Computed values

With DFT-r2SCAN, we obtain for the Eu-Ni-Ga compound EuNiGa6 in No. 123 (remark: without LO-TO splitting) a highest optical phonon frequency at Γ of 262 cm⁻¹.
Calculations on the Fe-Co compound Fe2Co3 in No. 156 with TASK yield a net magnetic moment μ of 2.19 μB per atom.
Calculations on Au2CuAsO4 in No. 1 with PBE0 yield a calculated energy gap of 1.70 eV.
With TM, we obtain for the Au-Sn-Bi compound AuSnBi in No. 5 a density of electronic states g(E) within roughly 0.2 eV on either side of the Fermi level of 0.454 states/eV per atom.
Calculations on TiP2O6F2 in No. 164 with r2SCAN+D3(BJ) (remark: doubtful) yield a c of 5.767 Å.
With PBEsol+DMFT, we obtain for Ni2PtAl3 in P3m1 a largest long-lived d-shell local moment in the paramagnetic state of 0.096 μ_B, a maximum instantaneous local moment of a d shell of 0.985 μ_B and a quasiparticle mass renormalisation of 1.211.
Calculations on La2FePdGe4 (lanthanum iron palladium germanide) in No. 38 (in the ferromagnetic phase) with DFT-r2SCAN yield a net magnetic moment μ of 0.30 μB per atom.
Calculations on ZnCdHg4S2Se4 in Cm (+4.5% biaxial strain in the (100) plane, other dimensions held) with DFT-HSE06 yield a calculated min. direct gap of 0.413 eV.
Calculations on 4H-ZnS in P63mc (-3% uniaxial strain along [1-100], other dimensions held) with DFT-r2SCAN yield a calculated min. direct gap of 2.785 eV. Measurements on unstrained ZnS (4H, P63mc) find a band gap of 3.85 eV.
Calculations on antiperovskite Ca3SnO in No. 221 (under uniaxial strain of -0.75% in the [111] direction) with DFT-HSE06 (remark: doubtful) yield a calculated energy gap of 0.44 eV.
With DFT-r2SCAN, we obtain for an ultrathin sheet of Ge2S3Se a harmonic mean of the directional hole effective masses of 0.272 m₀.
Calculations on NaMg2AlSeS3 in Cm (-2% biaxial strain in the (010) plane) with DFT-r2SCAN yield a cell volume per atom of 23.0 Å³/atom.
Calculations on FeBiO4 (iron bismuth oxide) in No. 88 (at p = 6 GPa) with DFT (LDA) yield a density of electronic states g(E) within roughly 0.4 eV on either side of the Fermi level of 0.308 states/eV per atom, a spin polarization near the Fermi level of 66.95 % and a maximum spin magnetic moment on a single atom of 2.630 μ_B.
With BEEF-vdW, we obtain for the Co-Pd-Ni compound CoPd2Ni6 in No. 12 a density of electronic states g(E) within roughly 0.2 eV on either side of the Fermi level of 1.386 states/eV per atom, a spin polarization near the Fermi level of -78.74 % and a maximum spin magnetic moment on a single atom of 1.874 μ_B.
With r2SCAN0, we obtain for Zr2TiS3Se3 in No. 146 (uniaxial [11-20] strain of +1%, laterally clamped) a calculated min. direct gap of 2.370 eV.
Calculations on URu4B (uranium ruthenium boride) in No. 191 with DFT (LDA) (remark: doubtful: it includes the strain energy of another functional's geometry) yield a ΔHf of -0.01 eV/atom.
With OFR2, we obtain for CrNi3Al2 in Cmmm (spins parallel) a calculated energy gap of 0.00 eV.
With DFT-HSE06, we obtain for Ag3SO4F in No. 215 a cell volume per atom of 14.3 Å³/atom.
Calculations on Ni3In in Pm-3m (+1.8% shear strain between [110] and [001]) with DFT-HSE06 yield a calculated energy gap of 0.00 eV. Experimentally, unstrained Ni3In (P63/mmc) has a band gap of 0 eV (a metal, no gap).
Calculations on BaIn2SnO6 (barium indium tin oxide) in No. 148 with DFT-r2SCAN yield a C33 of 125.8 GPa, a C44 of 22.84 GPa, a polycrystalline Poisson's ratio ν (Hill average) of 0.297, a polycrystalline longitudinal elastic wave velocity vl of 5.105 km s⁻¹, an isotropic aggregate VS of 2.743 km s⁻¹ and a θD from the mean sound velocity of 355.5 K.
With mTASK, we obtain for zeta′-Au5Sn a density of electronic states g(E) within roughly 0.2 eV on either side of the Fermi level of 0.248 states/eV per atom.
With PET-MAD-S 1.6+D3(BJ) (machine-learned potential), we obtain for InAl3P2SbAs in No. 8 a cell volume per atom of 24.0 Å³/atom.
Calculations on Lu3O (lutetium oxide) in No. 193 (biaxially strained by -1.6% in the (10-10) plane) with PET-OMat-S (machine-learned potential) yield a cell volume per atom of 21.3 Å³/atom.
Calculations on CdPbTeO6 in P312 with DFT-r2SCAN yield a ΔHf of -1.06 eV/atom.
Calculations on Si2C3 in No. 160 (at p = 4 GPa) with DFT-r2SCAN (remark: doubtful: the cell's symmetry or starting geometry may have kept it from a lower structure) yield a density of electronic states g(E) within roughly 0.2 eV on either side of the Fermi level of 0.121 states/eV per atom.
Calculations on TiPtNi2Ge2 (titanium platinum nickel germanide) in No. 99 with PET-OMat-S (machine-learned potential) yield a ΔHf of -0.46 eV/atom.
With vdW-DF2, we obtain for TiNi5As (titanium nickel arsenide) in No. 123 a density of electronic states g(E) within roughly 0.2 eV on either side of the Fermi level of 0.475 states/eV per atom.
With PET-OMat-S (machine-learned potential), we obtain for Fe6GaTl in P4/mmm a bulk elastic modulus of 121 GPa.
With DFT-PBEsol, we obtain for BaTiO3 (barium titanium oxide) in No. 87 a cell volume per atom of 15.1 Å³/atom. Measurements on BaTiO3 (R3m) find a volume of 12.83 Å³/atom (diffraction).
Calculations on CSe2 in P42/mnm (at 2 GPa) with r2SCAN+D3(BJ) yield an electron effective mass m* of 0.71 m₀.
With r2SCAN+D3(BJ), we obtain for CO2-III in Cmce a harmonic mean of the directional hole effective masses of 2.818 m₀.
Calculations on NbRuCoGa in F-43m (on the lattice of NbRuCoAl) with DFT-HSE06 yield a net magnetic moment μ of 0.25 μB per atom.